[optPBE-vdW] W₂Mo₄RuAg (Pmmm, orthorhombic): cell volume per atom = 16.0 Å^3/atom
[SevenNet-l3i5 (machine-learned potential)] AlGaV₂O₈ (C2/m, monoclinic) (remark: without LO-TO splitting): ω_max(Γ) = 914 1/cm
[r2SCAN] YScAl₂N₄ (P2/m, monoclinic), biaxially strained by +2.4% in the (001) plane: energy relative to the unstrained structure = 18.80 meV atom⁻¹, average in-plane stress (σ_xx + σ_yy)/2 (tensile > 0) = 11.60 GPa
[PBEsol] KLiS (P4/nmm, tetragonal): lattice parameter a = 4.272 Å, lattice constant c = 6.911 Å, D_calc = 2.057 g/cm^3, mean NN distance = 2.727 Å, mean S–neighbor distance (4 nearest neighbors) = 2.502 Å [measured: a = 4.318, c = 6.962 Å (anti-PbFCl)]
[r2SCAN] SrAg₂Te₂ (I4/mmm, tetragonal): electron effective mass = 0.24 m_e
[PBEsol] CeFe₂P₂ (I4/mmm, tetragonal): D_calc = 7.349 g/cm^3
[rVV10] HfSn₂Se₅Te (Cm, monoclinic), constrained to the HfPt₂Se₅Te lattice: softest optical mode frequency at q = 0 (negative if unstable) = 33.14 1/cm
[HSE06] Cu2ZnGeSe2STe (P1) (remark: doubtful: it includes the strain energy of another functional's geometry): formation enthalpy = -0.44 eV per atom
[r2SCAN] IrAsTe (Pca2₁, orthorhombic): harmonic average of the effective mass of holes over crystal directions = 0.345 m_e
[r²SCAN+D3(BJ)] CsHO (Cmc21), -1.5% biaxial strain in the (001) plane: static dielectric constant = 10.7
[HSE06] Al₃B₂As₄Sb (R3m, rhombohedral): cell volume per atom = 20.2 Å^3/atom
[PBE0] CsGeO₆I (P312, trigonal): theoretical minimum direct band gap = 5.609 eV
[SevenNet-l3i5 (machine-learned potential)] Tl₂CdPbBr₆ (R3, rhombohedral): cell volume per atom = 37.1 Å^3/atom
[r²SCANh] NaCu₂PSe₄ (I4̄2m, tetragonal): theoretical electronic band gap = 1.93 eV
[PET-MAD-S 1.6 (machine-learned potential)] V2Ru3Zn (P4/mmm): bulk modulus K = 192 GPa
[HSE12s+SOC] ZrAuZn4 (P6/mmm), +1.6% biaxial strain in the (11-20) plane, other dimensions held: theoretical electronic band gap = 0.00 eV
[r²SCAN+D3(BJ)] TaF4 (I4/mmm), -2% biaxial strain in the (001) plane: softest optical mode frequency at q = 0 (negative if unstable) = 107.8 1/cm
[PBEsol] HfNbN₂ (Pmm2, orthorhombic) (remark: without LO-TO splitting): ω_max(Γ) = 551 1/cm
[MACE-MPA-0 (machine-learned potential)] Zn3InGaSe6 (R3m): softest optical mode frequency at q = 0 (negative if unstable) = 12.00 1/cm
[HSE12s] CuAu-type NbIr: cell volume per atom = 15.5 Å^3/atom [measured: volume = 15.68 Å³/atom (diffraction)]
[PBEsol] BeOsGe (I4mm, tetragonal) (remark: without LO-TO splitting): ω_max(Γ) = 483 1/cm
[HSE06] KSrTi2O6 (P4/mmm): mean density of states in a window of roughly ±0.2 eV centred on E_F = 0.363 states/eV per atom
[PET-OMAD-S (machine-learned potential)] NbTa₃ (Immm, orthorhombic), P = 8 GPa (remark: without LO-TO splitting): ω_max(Γ) = 196 1/cm
[rev-vdW-DF2] Nb₂Al (I4/mmm, tetragonal): cell volume per atom = 17.5 Å^3/atom